Nb3Mo3Pt2 (R32) was studied in DFT (PBEsol) (remark: without LO-TO splitting), where its highest zone-center phonon equals 283 cm-1.

TaTiNb₄Si₄ (P4/m) was studied in MS2, where its formation energy equals -0.65 eV/atom.

Cs₂PbCl₃I (I4mm) was studied in r2SCAN meta-GGA, where its formation energy equals -1.82 eV/atom.

Within DFT (PBEsol), CdPb₂S₃ (Immm) (under biaxial strain of -0.8% in the (001) plane) (remark: without LO-TO splitting) is found to have a highest zone-center phonon of 236 cm-1.

RbNaCdSnCl₆ (R3) was studied in AM05, where its hole mass (harmonic mean over directions) equals 1.143 m_e.

PtAu3 (C2/m) (+1.2% biaxial strain in the (001) plane) was studied in SevenNet-l3i5 (machine-learned potential) (remark: without LO-TO splitting), where its highest zone-center phonon equals 134 cm-1.

Within HSE06 hybrid DFT, HfTaTi₂N₂ (Pm) is found to have a density of states within about 0.2 eV of the Fermi level of 0.329 states/eV per atom.

Within r2SCAN meta-GGA, Li₂AgAuHfS₄ (I222) is found to have a computed band gap of 1.73 eV.

Ga6SbAs5 (Cm) was studied in PET-MAD-S 1.6 (machine-learned potential), where its volume equals 24.0 Å³/atom.

Within DFT (PBEsol), LiBeP (P63/mmc) is found to have a formation energy of -0.07 eV/atom.

Within DFT (PBEsol), Cs₃KPt₂H₄ (P4̄m2) (lattice fixed to that of KRb₃Pt₂H₄) is found to have a computed smallest direct gap of 1.782 eV.

Within r²SCAN+D3(BJ)-ATM, B-V₂O₅ (under biaxial strain of +4.5% in the (010) plane) is found to have a computed band gap of 1.53 eV. In experiments on unstrained V2O5 (orthorhombic Pmmn), the optical gap is 2.11 eV (powder, 300 K, UV-vis diffuse reflectance).

MnFe₂Al₃ (Cmmm) was studied in AM05 (remark: doubtful: it includes the strain energy of another functional's geometry), where its formation energy equals -0.25 eV/atom.

Within DFT (PBEsol), La₂RuSe (P4/mmm) (remark: without LO-TO splitting) is found to have a highest zone-center phonon of 210 cm-1.

In₂Ga₃P₃As₂ (R3m) was studied in DFT-LDA (remark: doubtful: it includes the strain energy of another functional's geometry), where its formation energy equals -0.27 eV/atom.

LaMgNi₂Ga₂ (P3̄m1) (P = 9 GPa) was studied in PET-OMat-S (machine-learned potential), where its volume equals 16.7 Å³/atom.

TaGe₂ (I4/mmm) was studied in r2SCAN meta-GGA, where its formation energy equals -0.14 eV/atom.

Within GW (G0W0 from r²SCAN), WMo₃Te₈ (Imm2) (under biaxial strain of +3% in the (010) plane) is found to have a computed smallest direct gap of 1.092 eV.

NiInSn (I4/mmm) (lattice fixed to that of NiAuSn) was studied in r²SCAN+rVV10, where its density of states within about 0.2 eV of the Fermi level equals 0.308 states/eV per atom.

Hf3Mn2In (Cmmm) was studied in DFT (PBEsol), where its formation energy equals -0.09 eV/atom.

SnC₃Si₆ (Cm) was studied in r2SCAN meta-GGA, where its formation energy equals 0.32 eV/atom.

Within r2SCAN meta-GGA, SrMo₂SiGeC (P4mm) is found to have a computed band gap of 0.00 eV.

antiperovskite Sr3PbO (Pm-3m) was studied in rSCAN, where its volume equals 27.7 Å³/atom. As measured, it has a volume of 27.32 Å³/atom (diffraction).

CuFe₂IO₆ (R3) was studied in SevenNet-0 (machine-learned potential) (remark: without LO-TO splitting), where its highest zone-center phonon equals 613 cm-1.